Computed values

When the PtTi3N2 (10-10) surface (P63/mmc) is calculated with r2SCAN meta-GGA, the WF is 3.71 eV.
When the ordered FeGe0.5Si0.5 (102) surface (P4/mmm) (spin-paired calculation) is calculated with DFT (PBEsol), the specific surface energy is 1.59 J/m².
We ran r2SCAN meta-GGA on the Ti6HgBi (221) surface (Pm-3) and found that its WF is 3.69 eV.
We ran r2SCAN+rVV10 on CuMgInTe3 (C2221) and found that its area-weighted mean surface energy from the Wulff construction is 0.48 J/m², its area fraction of the dominant facet family in the Wulff shape is 37 %, its particle flatness (Wulff model) is 1.06, its crystal elongation from the Wulff construction is 1.04, its sphericity Ψ of the equilibrium particle shape is 0.909 and its energy of formation of a 5 nm nanocrystal is -0.424 eV atom⁻¹.
We ran the study of doping limits (r2SCAN, against HSE06's band edges) on Ca2ZrO4 (Pbam) and found that its n-type Fermi-level limit below EC is 0.35 eV and its Fermi-level limit for hole doping, measured upward from the top of the valence band is 1.56 eV.
When the GdRu4Sn4Sb2 (301) surface (I-42m) is calculated with r2SCAN meta-GGA, the specific surface energy is 1.39 J/m².
When In16SiAs15 (I-43m) is calculated with r2SCAN+rVV10, the shear modulus μ is 25 GPa and the Young's modulus E is 65 GPa.
When LaEuN2 (R-3m) is calculated with r2SCAN+rVV10, the E_f is -1.37 eV atom⁻¹.
We ran r2SCAN+rVV10 on Li2CdSnSe4 (Pna21) and found that its volume per atom is 26.0 Å³ per atom. Experimentally, Li2CdSnSe4 (Pna21) has a volume of 25.80 Å³/atom (293 K, diffraction).
When Fe11Si5 (Pm-3m) is calculated with r2SCAN meta-GGA, the volume per atom is 10.6 Å³ per atom.
When Be2SnSiAs4 (I-4) is calculated with r2SCAN meta-GGA, the volume per atom is 20.6 Å³ per atom.
We ran r2SCAN meta-GGA on the alpha-WC (11-20) surface and found that its WF is 4.69 eV. When WC (P-6m2) is measured, the work function is 3.6 eV (Richardson constant 2.7 A/cm2K2).